Comparing methods with experiment: volume

NaC6O3N3H15Br (P31c)
- calculated, HSE06+D3: 8.39 Å³/atom
- calculated, r²SCAN+rVV10: 8.31 Å³/atom
- lab: 8.61 Å³/atom (153 K, diffraction)

CaFeO2 (P4/mmm)
- calculated, DFT (LDA): 10.84 Å³/atom
- calculated, DFT (r2SCAN): 11.92 Å³/atom
- calculated, DFT-PBEsol: 11.32 Å³/atom
- calculated, hybrid DFT (HSE06): 12.51 Å³/atom
- calculated, DFT-PBE: 11.91 Å³/atom
- lab: 12.69 Å³/atom (diffraction)

La4O4Se3 (Amm2)
- calculated, DFT-PBE: 21.35 Å³/atom
- calculated, HSE06+D3: 20.18 Å³/atom
- calculated, DFT (LDA): 19.95 Å³/atom
- calculated, hybrid DFT (HSE06): 21.05 Å³/atom
- calculated, DFT-PBEsol: 20.4 Å³/atom
- lab: 21.02 Å³/atom (298 K, diffraction)
- lab: 21.19 Å³/atom (diffraction)

ReSe2Cl12 (Fdd2)
- calculated, r²SCAN+rVV10: 25.32 Å³/atom
- lab: 26.17 Å³/atom (diffraction)